At the SevenNet-l3i5 (machine-learned potential) level, Ti3RhNi2 in P4/mmm shows a B<sub>0</sub> of 178 GPa.
At the DFT (PBEsol) level, Cd<sub>3</sub>ZnTe<sub>4</sub> in No. 6 shows an electron effective mass m* of 0.07 m_0.
At the BEEF-vdW level, InAl<sub>3</sub>P<sub>2</sub>Sb<sub>2</sub> in No. 8 shows an average volume per atom of 26.6 Å^3/atom.
According to r²SCAN+D4, Au<sub>3</sub>AsS<sub>4</sub> in No. 31 has a ΔE<sub>f</sub> of -0.02 eV per atom.
According to N12, LuPdSi in P63/mmc (remark: doubtful) has a density of states N(E) averaged over approximately E<sub>F</sub> ± 0.2 eV of 0.536 states/eV per atom.
At the PET-OMat-S (machine-learned potential) level, MnMoF<sub>6</sub> in No. 148 shows an average volume per atom of 16.2 Å^3/atom.
At the DFT (PBEsol) level, NaLaYAg in No. 99 shows a B<sub>0</sub> of 25 GPa.
According to DFT (r2SCAN), Mg<sub>4</sub>SnGeO<sub>8</sub> in No. 156 has a theoretical density of 4.288 g/cc, an average distance from each atom to its closest neighbor of 1.902 angstrom, a cell parameter a of 6.044 angstrom, a lattice constant c of 5.100 angstrom and a mean bond length between the Sn site and its 4 nearest neighbours of 1.953 angstrom.
According to DFT (PBEsol), MgScAlS<sub>4</sub> in No. 74 has a B<sub>0</sub> of 83 GPa.
According to vdW-DF3-opt1, MgZnGa in No. 194 has an average volume per atom of 17.3 Å^3/atom.
According to DFT (r2SCAN), WRu<sub>2</sub>Zn in No. 225 has a cell parameter a of 6.077 angstrom, a theoretical density of 13.36 g/cc and an average distance from each atom to its closest neighbor of 2.632 angstrom.
At the MS0 level, Zn<sub>2</sub>Ge in No. 225 shows a density of states N(E) averaged over approximately E<sub>F</sub> ± 0.2 eV of 0.205 states/eV per atom and an average v<sub>F</sub> of 10.90 10⁵ m/s.
In the lab, TiO2 (tetragonal (γ)) shows a formation enthalpy of -944 kJ/mol (298 K). According to DFT (PBEsol), titanium dioxide in No. 72 has a ΔE<sub>f</sub> of -3.01 eV per atom.
At the DFT (r2SCAN) level, GaB<sub>3</sub>Sb<sub>2</sub>As<sub>2</sub> in No. 8 (uniaxially strained by -2% along [010]) shows a cell parameter a of 12.23 angstrom, a lattice parameter b of 3.608 angstrom, a lattice constant c of 6.548 angstrom, a theoretical density of 5.776 g/cc, an average distance from each atom to its closest neighbor of 2.187 angstrom and a shortest B–X distance (X in the first shell) of 2.102 angstrom.
According to DFT (PBEsol), Ag<sub>2</sub>InSn in No. 38 has a ΔE<sub>f</sub> of -0.02 eV per atom.
At the HISS+SOC level, MgBeZn<sub>2</sub>Te<sub>4</sub> in No. 156 shows a calculated bandgap energy of 2.65 eV.
At the PET-OMat-S (machine-learned potential) level, IrPTe in No. 198 shows a B<sub>0</sub> of 158 GPa.
At the LDA+U level, Er2BiN2 in I4/mmm (on the lattice of Er2BiO2) shows a magnetic moment of 1.11 Bohr magnetons per atom.
At the SevenNet-l3i5 (machine-learned potential) level, BaSrPd<sub>2</sub>Ge<sub>6</sub> in No. 38 shows an average volume per atom of 21.9 Å^3/atom.
According to DFT (r2SCAN), MgNi<sub>3</sub>Sc<sub>4</sub> in No. 229 has a polycrystalline longitudinal sound velocity of 5.893 km s⁻¹, an aggregate shear-wave velocity V<sub>S</sub> of 3.312 km s⁻¹ and a Debye temperature from elastic constants of 426.7 K.
At the vdW-DF2 level, Pd<sub>2</sub>PtSn in No. 123 (ε<sub>biax</sub> = -1.5% in the (001) plane) (remark: doubtful: the average over energy may be far from the value at the Fermi level itself, and can even change the other way) shows a density of states N(E) averaged over approximately E<sub>F</sub> ± 0.2 eV of 0.343 states/eV per atom.
Experiment gives NbO (Pm-3m) a volume of 12.44 Å³/atom (diffraction). According to PET-OMat-S (machine-learned potential), niobium monoxide in No. 221 has an average volume per atom of 12.9 Å^3/atom.
As measured, SnSe2 (P-3m1) has a band gap of 1.02 eV. According to r²SCAN+D3(BJ), tin diselenide in No. 194 has a calculated bandgap energy of 0.00 eV.
At the DFT (PBEsol) level, ScNbIn in No. 107 shows an ab-plane ρ × λ of 10.40 10⁻¹⁶ Ω m² and a ρλ figure of merit for c-axis transport of 36.17 10⁻¹⁶ Ω m².
According to optB86b-vdW, AcLaTl2Se4 in P2/m (remark: doubtful: it includes the strain energy of another functional's geometry) has a ΔE<sub>f</sub> of -1.44 eV per atom.
At the PBEsol+SOC level, half-Heusler YNiSb (ε<sub>biax</sub> = -1.2% in the (001) plane) shows a calculated bandgap energy of 0.24 eV.
According to DFT (LDA), Sn2PbGeSe2Te2 in Pm has a B<sub>0</sub> of 34 GPa.
According to MACE-MPA-0 (machine-learned potential), dimanganese boride in No. 140 (ε<sub>biax</sub> = +1% in the (100) plane) has a strain energy per atom of 2.649 meV atom⁻¹ and an average in-plane stress (tensile positive) of 4.700 GPa.
At the DFT (r2SCAN) level, Y<sub>5</sub>Si<sub>2</sub>O<sub>12</sub> in No. 12 shows a mean bond length at the Y site for 6-fold coordination of 2.293 angstrom.
At the hybrid DFT (HSE06) level, LiBa<sub>2</sub>RuO<sub>6</sub> in No. 225 shows a calculated bandgap energy of 0.00 eV.
In experiments on unstrained ZnS (2H, P63mc), the band gap is 3.91 eV (2 K, gap at Gamma). According to hybrid DFT (HSE06), wurtzite zinc sulfide in No. 186 (shear strain of +3% between the [0001] and [11-20] directions) has a calculated bandgap energy of 3.42 eV.
At the DFT (PBEsol) level, Mn<sub>6</sub>MoW<sub>2</sub> in No. 69 (remark: doubtful: it relaxed to a cell whose proportions differ from the given one's by over 8%) shows a ΔE<sub>f</sub> of 0.14 eV per atom.